Simulation summary

TPSS run on Cd2SbCl (R3m, no. 160), on the lattice of Cd2AsCl finished: density of states within about 0.2 eV of the Fermi level = 0.188 states/eV per atom, mean Fermi velocity = 4.977 10⁵ m/s
LDA run on Ag6HgGa (P4/mmm) finished: energy of formation = -0.07 eV per atom
r²SCAN+rVV10 run on HfZrPtS6 (Cm, no. 8) (remark: doubtful) finished: mean electron mass = 1.63 electron masses
HSE06 run on SrNb2O6 (P-31m, no. 162) finished: theoretical band gap = 5.39 eV [observed: SrNb2O6 (P21/c): band gap = 4.18 eV (powder, UV-vis diffuse reflectance absorption edge)]
SevenNet-0 (machine-learned potential) run on TiMoInC (P6_3mc, no. 186) finished: elastic constant C44 = 55.55 GPa, Poisson's ratio (Hill average) = 0.331, longitudinal speed of sound in a polycrystal = 5.627 km/s, transverse speed of sound in a polycrystal = 2.827 km/s, elastic Debye temperature = 382.4 K
PBEsol run on K2NiCl4 (I4/mmm, no. 139) finished: net moment = 0.07 μB per atom
PBEsol run on YSc2GaN4 (Cm, no. 8) finished: lowest optical phonon at the zone centre (negative if imaginary) = 111.1 cm⁻¹, mean electronic relative permittivity = 9.944, long-wavelength refractive index (mean over directions) = 3.153
r2SCAN run on Y3NbO7 (Cmcm, no. 63), +2.4% biaxial strain in the (001) plane, other dimensions held (remark: doubtful) finished: mean electron mass = 1.39 electron masses
r²SCAN+D3(BJ) run on C2H6Zn (P21/c), at 8 GPa finished: lowest optical phonon at the zone centre (negative if imaginary) = 76.31 cm⁻¹
HSE06 run on VTe5 (Cmcm, no. 63) finished: density of states within about 0.4 eV of the Fermi level = 0.194 states/eV per atom, spin polarisation near the Fermi level = 54.92 %, largest spin moment on one atom = 1.835 μB
GLLB-SC run on Hf2TiSiO8 (Cmm2, no. 35), -1% biaxial strain in the (001) plane (remark: doubtful) finished: mean electron mass = 2.20 electron masses
SCAN+rVV10 run on AuGaCl4 (P-1, no. 2) (remark: doubtful) finished: hole mass (harmonic mean over directions) = 3.926 m_e